Calculated properties

* O5TiW (space group Pm, monoclinic), at a pressure of 7.5 GPa: r²SCAN lattice constant a 6.079 Å, lattice constant b 3.674 Å, lattice constant c 7.175 Å, density 6.465 g/cm³, mean distance to the nearest neighbour 1.849 Å, shortest distance from Ti to its first shell of neighbours 1.842 Å
* Cu3TeS3Cl (space group R3m), +0.5% biaxial strain in the (11-20) plane: PW91 (remark: doubtful) hole mass (harmonic mean over directions) 0.944 m_e
* FeB-type SiTi (space group Pnma, orthorhombic), (001)-plane biaxial strain: +3.6%, cell clamped out of plane: PBEsol calculated band gap 0.0 eV [experiment: unstrained SiTi (Pnma): band gap 0 eV (metallic, no gap)]
* Sc2AlGaO6 (space group R-3), at 15 GPa: PBE volume 10 Å³/atom
* DyMn4P2 (space group P42/mnm, tetragonal): PBE volume 13 Å³/atom
* Cs2ClI (space group R-3m): RPBE formation energy -1.8 eV/atom
* ordered In0.5Al0.5N (space group R3m, rhombohedral): PBE shear modulus (Hill average) 74.54 GPa, Young's modulus (Hill average) 191.9 GPa, elastic constant C11 263.9 GPa, elastic constant C12 92.72 GPa, elastic constant C13 78.80 GPa
* perovskite BaS3Zr, (010)-plane biaxial strain: +3%, cell clamped out of plane: PBEsol mean in-plane stress, positive in tension 4.687 GPa
* Al2CuNi (space group P4mm, tetragonal): MACE-MPA-0 (machine-learned potential) volume 13 Å³/atom
* PtS2 (space group Pnnm, orthorhombic): MACE-MPA-0 (machine-learned potential) (remark: doubtful: it relaxed to a cell whose proportions differ from the given one's by over 8%) formation energy -0.2 eV/atom [experiment: PtS2 (P-3m1): formation enthalpy -26.4 kcal/mol (298 K)]
* Ta2O5 (space group Pmm2), -3% biaxial strain in the (001) plane, other dimensions held: PBE hole mass (harmonic mean over directions) 1.962 m_e, energy relative to the unstrained cell 34.28 meV/atom, mean in-plane stress, positive in tension -14.63 GPa
* ordered WS1.25Se0.75 (space group Cm, monoclinic), ordered, space group Cm, 35% unlike pairs: PBE (remark: doubtful: it includes the strain energy of another functional's geometry) formation energy -0.7 eV/atom
* Hf2LaO7Y (space group Imma, orthorhombic), (100)-plane biaxial strain: +1%, cell clamped out of plane: PBEsol electron effective mass 0.64 m_e
* OsSe2 (space group Pnnm, orthorhombic): B3LYP calculated smallest direct gap 1.588 eV
* C5Hf2Ta3 (space group C2/m, monoclinic): PET-MAD-S 1.6 (machine-learned potential) lowest optical phonon at the zone centre (negative if imaginary) 98.02 cm⁻¹
* ordered Al0.25Ga0.75P (space group P-43m, cubic), -1.2% equibiaxial strain in (001): PBE hole mass (harmonic mean over directions) 0.240 m_e, energy relative to the unstrained cell 2.572 meV/atom, mean in-plane stress, positive in tension -1.607 GPa
* GeTi3C3Sn (space group P3m1): r²SCAN density of states within about 0.2 eV of the Fermi level 0.523 states/eV per atom
* As2GeOSi (space group Cc, monoclinic): PBEsol (remark: doubtful) mean electronic relative permittivity 11.06, long-wavelength refractive index (mean over directions) 3.325
* MoTe2, isolated sheet, in-plane strain: +0.5%, biaxial: MS2 electron effective mass 0.54 m_e
* Bi2FeO6Sc (space group R3, rhombohedral), at a pressure of 20 GPa: PBEsol lattice constant a 5.451 Å, lattice constant c 12.52 Å, density 9.508 g/cm³, mean distance to the nearest neighbour 1.960 Å, mean distance from the Sc site to its 6 nearest neighbours 2.016 Å
* ordered Si0.5Sn0.5 (space group Fm-3m, cubic): PBE (remark: doubtful: it includes the strain energy of another functional's geometry) energy relative to the Pmma structure -72.62 meV/atom
* Al3V3N8 (space group R3): PBEsol volume 11 Å³/atom
* CuPt-type GaAs0.5Sb0.5, -0.75% equibiaxial strain in (0001): r2SCAN+D3(BJ) density of states within about 0.2 eV of the Fermi level 0.010 states/eV per atom
* Co7Mo3Ti3 (space group R3m, rhombohedral), -0.75% equibiaxial strain in (11-20): r2SCAN+rVV10 volume 12 Å³/atom
* CN2Nb3 (space group P-3m1, trigonal): PBEsol density of states within about 0.2 eV of the Fermi level 0.434 states/eV per atom
* HfS4Sn (space group Cmmm, orthorhombic), +2% equibiaxial strain in (001): PBE lattice constant a 8.730 Å, lattice constant b 8.886 Å, lattice constant c 3.712 Å, density 4.907 g/cm³, mean distance to the nearest neighbour 2.521 Å, shortest distance from Hf to its first shell of neighbours 2.510 Å
* In7AlP7As (space group Pm): PBEsol formation energy -0.2 eV/atom
* HLi (space group Fm-3m, cubic), ε_[111] = +0.8%, uniaxial: PBEsol (remark: without LO-TO splitting) highest zone-center phonon 622 cm-1 [experiment: unstrained HLi (Fm-3m): highest zone-centre phonon 592.4 cm⁻¹]
* ordered In0.5Ga0.5P0.75As0.25 (space group Cm, monoclinic): PBE formation energy -0.3 eV/atom
* ordered Cd0.8Zn0.2Se0.2S0.8 (space group Cm, monoclinic), ε_[010] = +1.2%, uniaxial: BLYP volume 27 Å³/atom
* CaScSi (space group P4/nmm): MACE-MPA-0 (machine-learned potential) (remark: without LO-TO splitting) highest zone-center phonon 245 cm-1
* α-AlH3: r²SCAN (remark: without LO-TO splitting) highest zone-center phonon 2072 cm-1